Computed values

Heusler MnCo2Sn, (001) plane strained biaxially by -1.5% | r2SCAN | density 9.310 g/cm^3 | average nearest-neighbour interatomic distance 2.566 angstrom | distance from manganese to the closest atom in its first coordination shell 2.566 angstrom | largest Mn–ligand distance in the first coordination shell 2.566 angstrom | strain component in the direction normal to (001) 1.694 %
IrCu7 (Fm-3m) | PBEsol | D(E) averaged from about 0.2 eV below to about 0.2 eV above E_F 0.472 states/eV per atom | arithmetic mean of the Voigt and Reuss shear moduli 62.23 GPa | VRH-averaged elastic modulus E 168.6 GPa | elastic stiffness constant C11 232.6 GPa | elastic stiffness constant C12 172.9 GPa | elastic stiffness constant C44 101.4 GPa
Mg4GaSn (P4/mmm) | MS-B86bl | D(E) averaged from about 0.2 eV below to about 0.2 eV above E_F 0.356 states/eV per atom
tetragonal scandium aluminum nitride ScAlN2 (P4/nmm) | PBEsol | E_form -1.65 eV atom⁻¹
ScZnAlO4 (R3m), -3.6% uniaxial strain along [0001] | rigid-ion Morse (force field) | energy relative to the unstrained structure 8.495 meV atom⁻¹ | uniaxial stress σ (positive in tension) -6.953 GPa
rhombohedral cadmium mercury zinc sulfide Cd2Hg2ZnS5 (R3m) | r2SCAN | average electron effective mass 0.09 m_e
rhombohedral Sn2Cd2SSe3 (R3m) | r2SCAN | lowest optical-branch frequency at the BZ center (negative for an imaginary mode) 35.95 cm^-1
rhombohedral lithium aluminum oxide LiAlO2 (R-3m) | SevenNet-l3i5+D3(BJ) (machine-learned potential) | E_form -2.61 eV atom⁻¹; vs lab value: LiAlO2 (P41212): formation enthalpy = -1188 kJ/mol, or -3.079 eV/atom (298.15 K, isoperibol solution calorimetry)
L12 TiCo3 (Pm-3m), (001) plane strained biaxially by +1.5% | SOGGA | calculated band gap 0.00 eV
monoclinic cesium beryllium arsenide CsBeAs (C2/m) | PET-MAD-S 1.6 (machine-learned potential) | volume per atom 29.4 Å³/atom
orthorhombic cadmium zinc telluride CdZnTe2 (Pmm2), (001) plane strained biaxially by -1% | PET-OMat-S (machine-learned potential) (remark: without LO-TO splitting) | highest Γ-point phonon frequency 184 cm^-1
orthorhombic Sb2Te5 (Fdd2) | r2SCAN | E_form 0.00 eV atom⁻¹
cubic erbium platinum antimonide ErPtSb (F-43m) | WC | D(E) averaged from about 0.2 eV below to about 0.2 eV above E_F 5.919 states/eV per atom | mean Fermi velocity ⟨v_F⟩ 0.381 10⁵ m/s | spin polarization near E_F -94.81 % | largest local magnetic moment (spin contribution) 2.607 μ_B
rhombohedral Co4P4Se3S (R3) | LDA | calculated band gap 0.88 eV
rhombohedral LuSnSbTe4 (R3m) | optPBE-vdW | volume per atom 33.9 Å³/atom
tetragonal hafnium molybdenum antimonide Hf2MoSb (P4/mmm) | PET-OMat-S (machine-learned potential) | arithmetic mean of the Voigt and Reuss shear moduli 48.15 GPa | VRH-averaged elastic modulus E 128.9 GPa | elastic stiffness constant C11 209.5 GPa | elastic stiffness constant C12 106.8 GPa | elastic stiffness constant C13 87.80 GPa | elastic stiffness constant C33 218.2 GPa
orthorhombic Mo2Sn3Pb intermetallic (Fmm2) | PET-OMat-S (machine-learned potential) | E_form 0.12 eV atom⁻¹
cubic tin silicide Sn3Si5 (P-43m) | r2SCAN | directionally averaged hole effective mass (harmonic mean) 0.160 m_e
tetragonal SiSe2 (I-42d) | HSE06+D3(BJ) | E_form -0.50 eV atom⁻¹; vs lab value: SiSe2 (Ibam): formation enthalpy = -180 kJ/mol (298 K, thermochemical tables)
orthorhombic yttrium tungsten nitride Y2WN4 (Fddd) | r2SCAN | static k value 17.9
hexagonal V4SnO2Se (P-6m2) | HSE06 | D(E) averaged from about 0.2 eV below to about 0.2 eV above E_F 0.272 states/eV per atom
tetragonal zinc rhodium nickel carbide ZnRh2NiC (P4/mmm) | HISS | D(E) averaged from about 0.2 eV below to about 0.2 eV above E_F 0.082 states/eV per atom | arithmetic mean of the Voigt and Reuss shear moduli 108.5 GPa | VRH-averaged elastic modulus E 284.1 GPa | elastic stiffness constant C11 449.0 GPa | elastic stiffness constant C12 183.3 GPa | elastic stiffness constant C13 144.6 GPa
tetragonal W5TaAl2 intermetallic (P-4m2) | EAM (force field) | elastic stiffness constant C44 87.79 GPa | Hill-averaged Poisson ratio 0.317 | polycrystalline longitudinal elastic wave velocity v_l 5.388 km s⁻¹ | transverse acoustic velocity v_T in polycrystalline form 2.788 km s⁻¹ | θ_D from the mean sound velocity 361.1 K
cubic K2YO6I (Fm-3m), (001) plane strained biaxially by +3% | rVV10 | lowest optical-branch frequency at the BZ center (negative for an imaginary mode) 75.91 cm^-1